DFT results

According to DFT (PBE), ordered W<sub>0.5</sub>Mo<sub>1.5</sub>N (No. 44) has a first-shell N bond distance (max.) of 2.144 Å.
At the PET-OMat-S (machine-learned potential) level, zirconium nickel silicide (ZrNiSi<sub>2</sub>) (No. 31) (under uniaxial strain of +1.5% in the [001] direction) shows a mean atomic volume of 14.6 Å3/atom.
According to r2SCAN meta-GGA, magnesium dicarbide (MgC<sub>2</sub>) (No. 15) (remark: without LO-TO splitting) has a highest Γ-point phonon frequency of 1941 cm^-1.
At the PET-OMAD-S+D3(BJ) (machine-learned potential) level, sodium sulfhydrate (NaSH) (No. 11) shows a mean atomic volume of 15.5 Å3/atom.
According to PET-OMat-S (machine-learned potential), gallium aluminum arsenide (Ga<sub>2</sub>AlAs<sub>3</sub>) (No. 8) (remark: without LO-TO splitting) has a highest Γ-point phonon frequency of 359 cm^-1.
At the r2SCAN meta-GGA level, Nb<sub>3</sub>AsP<sub>2</sub> (No. 5) ((100) in-plane biaxial strain of +0.8%) shows a mean atomic volume of 16.7 Å3/atom.
At the DFT (PBE) level, lead aluminum hafnium oxide (PbAl<sub>2</sub>HfO<sub>6</sub>) (No. 44) shows a hole eff. mass (directional harmonic avg.) of 1.302 m₀.
At the DFT (PBE) level, a free-standing 2D crystal of vanadium(IV) sulfide (VS<sub>2</sub>) (in-plane strain: +1%, biaxial) shows an E<sub>vac</sub> − E<sub>VBM</sub> of 5.96 eV.
At the Vashishta (force field) level, zinc-blende InP (F-43m) (-0.5% biaxial strain in the (001) plane) (remark: without LO-TO splitting) shows a highest Γ-point phonon frequency of 324 cm^-1. Measurements on unstrained InP (zinc blende, F-43m) find a highest zone-centre phonon of 305 cm⁻¹ (single crystal, 300 K, Raman scattering).
At the r2SCAN+D3(BJ) level, platinum disulphide (PtS<sub>2</sub>) (No. 205) shows a mean atomic volume of 16.6 Å3/atom. In the lab, PtS2 (P-3m1) shows a volume of 18.26 Å³/atom (diffraction).
At the DFT (PBEsol) level, FeCo2Si (Fm-3m) shows a bulk modulus K of 232 GPa.
At the PET-OMat-S (machine-learned potential) level, ordered Mg<sub>0.4</sub>Zn<sub>0.6</sub>O (No. 160) ((0001) in-plane biaxial strain of +2.4%) shows a strain energy of 10.28 meV atom⁻¹ and an average in-plane stress (tensile positive) of 5.461 GPa.
According to HSE06@PBE, KH2PO3S (Cm) (+1% biaxial strain in the (100) plane) has a calculated energy gap of 5.94 eV.
At the r2SCAN meta-GGA level, tantalum niobium tungsten carbide (Ta<sub>2</sub>NbW<sub>2</sub>C<sub>5</sub>) (No. 12) shows a density of states within about 0.2 eV of the Fermi energy of 0.389 states/eV per atom.
According to DFT (PBEsol), wurtzite indium mononitride has a bulk modulus K of 136 GPa. When InN (P63mc) is measured, the bulk modulus is 140 GPa (wurtzite, 300 K, adiabatic, derived from measured elastic constants).
At the PBE0@PBE level, InB<sub>7</sub>N<sub>8</sub> (No. 38) shows a calculated direct band gap of 3.075 eV.
At the SevenNet-0 (machine-learned potential) level, L12 Pd<sub>3</sub>Fe (No. 221) shows a longitudinal sound speed in the polycrystalline material of 4.610 km/s, a v<sub>t</sub> (polycrystal) of 2.131 km/s and a Debye temperature from elastic constants of 290.9 K.
According to PBE+D3(BJ), ordered AlTe<sub>0.25</sub>Se<sub>0.25</sub>S<sub>0.5</sub> (No. 156) ((0001) in-plane biaxial strain of +0.5%) (remark: without LO-TO splitting) has a highest Γ-point phonon frequency of 465 cm^-1.
At the DFT (PBEsol) level, ordered PbTi<sub>0.5</sub>Zr<sub>0.5</sub>O<sub>3</sub> (No. 124) shows a hole eff. mass (directional harmonic avg.) of 0.463 m₀.
At the DFT (PBE) level, tungsten platinum palladium silicide (WPtPd<sub>2</sub>Si<sub>4</sub>) (No. 6) shows a mean atomic volume of 15.1 Å3/atom.
At the DFT (PBE) level, ordered SnCdSe<sub>1.5</sub>Te<sub>0.5</sub> (No. 47) ((001) in-plane biaxial strain of +2.25%) shows a cell parameter a of 4.344 Å, a cell length b of 6.068 Å, a cell parameter along the c axis of 8.379 Å, a density ρ of 6.216 g/cc, an average nearest-neighbor distance ⟨d<sub>NN</sub>⟩ of 2.972 Å and a shortest Sn–X distance (X in the first shell) of 2.933 Å.
According to r2SCAN meta-GGA, titanium niobium carbide (TiNbC<sub>2</sub>) (No. 123) has a mean atomic volume of 10.7 Å3/atom.
According to EAM (force field), the Ta-Co compound TaCo<sub>3</sub> (No. 166) has a mean atomic volume of 12.3 Å3/atom. Measurements on it find a volume of 12.21 Å³/atom (diffraction).
According to LDA (VWN), O3-type sodium chromium oxide (lattice parameters set to NaMoO<sub>2</sub> values) has a net spin moment of 0.75 μ_B/atom.
According to PET-MAD-S 1.6 (machine-learned potential), molybdenum zirconium nitride (Mo<sub>2</sub>ZrN<sub>3</sub>) (No. 164) ((0001) in-plane biaxial strain of +2%) has a strain energy of 14.45 meV atom⁻¹ and an average in-plane stress (tensile positive) of 10.46 GPa.
According to HSE06@PBE, lead zirconium tin oxide (Pb<sub>2</sub>ZrSnO<sub>6</sub>) (No. 160) (under 5 GPa) has a calculated direct band gap of 4.061 eV.
According to SCAN, the Cd-Pt-Ag-Ga compound CdPtAgGa (No. 216) has a density of states within about 0.2 eV of the Fermi energy of 0.305 states/eV per atom and a mean magnitude of the group velocity on the Fermi surface of 10.85 10⁵ m/s.
At the PET-OMat-S (machine-learned potential) level, Li2GaInI6 (Fm-3m) (remark: without LO-TO splitting) shows a highest Γ-point phonon frequency of 125 cm^-1.
According to PBE+SOC, GeTeO4 (Cmmm) (at 15 GPa) (remark: doubtful: the gap is so narrow that the bands may be inverted) has a hole eff. mass (directional harmonic avg.) of 0.581 m₀.
According to r2SCAN meta-GGA, NbWRu2O8 (P2/m) has a density of states within about 0.4 eV of the Fermi energy of 0.526 states/eV per atom.
At the PET-OMat-S+D3(BJ) (machine-learned potential) level, ordered Mg<sub>0.25</sub>Zn<sub>0.75</sub>O (No. 156) ((0001) in-plane biaxial strain of -1%) shows a mean atomic volume of 12.0 Å3/atom.
According to PET-OMAD-S (machine-learned potential), Ga<sub>3</sub>NAs<sub>2</sub> (No. 156) has a polycrystalline shear modulus in the Voigt-Reuss-Hill approximation of 36.22 GPa, an E<sub>Hill</sub> of 94.69 GPa, an elastic stiffness coefficient c<sub>11</sub> of 126.5 GPa, an elastic stiffness coefficient c<sub>12</sub> of 62.69 GPa, an elastic stiffness coefficient c<sub>13</sub> of 47.05 GPa and an elastic stiffness coefficient c<sub>33</sub> of 172.7 GPa.